DFT-PBEsol run on Na3ScP2O8 (C2/m) finished: E_f = -2.59 eV per atom
DFT-HSE06 run on BaCuBSe₃ (C2/m), at 6 GPa finished: longest center-to-vertex distance in the Ba coordination polyhedron = 4.127 angstrom, relative volume change = -15.26 %
Stillinger-Weber (force field) run on Hg4SeTe3 (Amm2) (remark: without LO-TO splitting) finished: highest optical phonon frequency at Γ = 200 cm⁻¹
DFT-HSE06 run on 2H-AgAlO₂, -0.75% biaxial strain in the (11-20) plane finished: calculated min. direct gap = 4.203 eV
LAK run on MnCo3 (Pm-3m) finished: DOS within ~0.2 eV of EF = 0.490 states/eV per atom, mean carrier speed at the Fermi energy = 3.929 10⁵ m/s, spin polarisation of the electronic states near the Fermi level = -59.56 %, largest local magnetic moment (spin contribution) = 3.744 μB [experimental value: Co0.75Mn0.25 (alloy, Fm-3m): ordered moment 0.6 μB (for Co, average moment)]
PET-MAD-S 1.6 (machine-learned potential) run on Ag2ZnSnS4 (Pc), +0.75% biaxial strain in the (001) plane finished: lowest zone-center optical phonon frequency (negative if imaginary) = 29.24 cm⁻¹
optB88-vdW+SOC run on ScCo₂Sn (Fm3̄m), at 5 GPa finished: net magnetic moment μ = 0.26 μ_B/atom [experimental value: ScCo2Sn (Fm-3m) at ambient pressure: saturation moment per atom 0.255 μB (at 4.2 or 5 K)]
HISS run on Rb₂PbSb₂ (Ibam) finished: calculated bandgap energy = 1.00 eV
r²SCAN+SOC run on Au₃CuAg₂ (C2/m), +3% uniaxial strain along [010] finished: DOS within ~0.2 eV of EF = 0.268 states/eV per atom
PET-MAD-S 1.6 (machine-learned potential) run on Ti₂TaNbGe₄As₄ (I4mm) finished: mean atomic volume = 16.9 Å³/atom
PET-OMat-S+D3(BJ) (machine-learned potential) run on AsSeBr (R3m) finished: arithmetic mean of the Voigt and Reuss shear moduli = 7.09 GPa, Young's modulus (Voigt–Reuss–Hill average) = 18.77 GPa, elastic stiffness constant C11 = 62.78 GPa, elastic stiffness constant C12 = 18.07 GPa, elastic stiffness constant C13 = 6.72 GPa, elastic stiffness constant C33 = 14.47 GPa
optB88-vdW run on Al₄GaP₃Se₃ (Pmm2) (remark: doubtful: it includes the strain energy of another functional's geometry) finished: mixing enthalpy with respect to Pmm2 Ga₅P₃Se₃ and Pmm2 Al₅P₃Se₃ = -8.917 meV/atom